r2SCAN+D3(BJ) run on wurtzite indium phosphide (space group P6₃mc) finished: volume = 25.3 Å³ per atom; vs experiment: InP (F-43m): volume 25.27 Å³/atom (diffraction)
rev-vdW-DF2 run on TaReSe₄ (space group P2/m) finished: density = 9.044 g/cm³, mean distance to the nearest neighbour = 2.560 Å, lattice constant a = 5.773 Å, lattice constant b = 3.336 Å, lattice constant c = 6.511 Å, β of the conventional cell = 90.14 °